Computed values

Zn3MnO4 (Pmmm)
functional: TASK
magnetic moment: 0.0 μB per atom

Fe6GaGe (P4/mmm), (001)-plane biaxial strain: +3%
functional: rSCAN
magnetic moment: 1.9 μB per atom

UGeS (I4/mmm)
functional: DFT-LDA
magnetic moment: 0.5 μB per atom

Mn3Si (Fm-3m)
functional: r2SCAN+SOC
magnetic moment: 0.7 μB per atom

γ′-Ni3Al (Pm-3m), under uniaxial strain of -1.6% in the [111] direction
functional: DFT (PBEsol)
magnetic moment: 0.2 μB per atom
experiment: unstrained Ni3Al (Pm-3m): net moment = 0.0563 μB/atom (at a low temperature)

MgVBr6 (R-3)
functional: DFT (PBEsol)
magnetic moment: 0.1 μB per atom

Ta4Co7Ag (R-3m), under uniaxial strain of -3% in the [1-100] direction
functional: HSE06 hybrid DFT
magnetic moment: 1.3 μB per atom

Ti2NbMoSe8 (Cm), (100) in-plane biaxial strain of +1.5%, no out-of-plane cell relaxation
functional: HISS
magnetic moment: 0.2 μB per atom

Co2NiAg3 (P3m1), (0001) in-plane biaxial strain of +2%, no out-of-plane cell relaxation
functional: OFR2
magnetic moment: 0.7 μB per atom

L12 CrPt3
functional: r2SCAN+SOC
magnetic moment: 0.8 μB per atom
experiment: net moment = 0.63 μB/atom (from the magnetisation, on an annealed alloy)

Ta3Co7FeAl (P3m1)
functional: r2SCAN meta-GGA
magnetic moment: 1.1 μB per atom

Tl2MnF4 (I4/mmm), cell parameters taken from Cs2MnF4
functional: HSE06 hybrid DFT
magnetic moment: 0.7 μB per atom

Mn5CuGe2 (Amm2), -3% uniaxial strain along [010]
functional: DFT (PBEsol)
magnetic moment: 1.0 μB per atom

NdSF (P4/nmm)
functional: revM06
magnetic moment: 1.0 μB per atom

Mn2Fe5Pd (Imm2)
functional: HSE06 hybrid DFT
remark: not the ground state; doubtful: the run may have ended in a false, metastable or unconverged electronic or spin state
magnetic moment: 1.9 μB per atom

TiRuO4 (C2/m)
functional: HSE06 hybrid DFT
magnetic moment: 0.3 μB per atom

MgMnSTe (P4/mmm)
functional: MS-B86bl
remark: not the ground state
magnetic moment: 1.2 μB per atom

MnCu2 (Cmcm)
functional: r2SCAN meta-GGA
magnetic moment: 1.3 μB per atom

NpNi2Ge2 (P4/mmm)
functional: r2SCAN meta-GGA
magnetic moment: 0.0 μB per atom

Ru2CoPt4Al (P4/mmm)
functional: HSE06 hybrid DFT
remark: not the ground state
magnetic moment: 0.7 μB per atom

Fe7Co5PtNi (P4mm)
functional: OFR2
magnetic moment: 2.1 μB per atom

CoAg2Ni6Cu6 (Fmm2), at 2 gigapascals
functional: r2SCAN meta-GGA
magnetic moment: 0.4 μB per atom

Zr4VC4 (I4/m)
functional: WC
magnetic moment: 0.1 μB per atom

NiVO4 (P2/c), at 4.5 gigapascals
functional: r2SCAN meta-GGA
magnetic moment: 0.2 μB per atom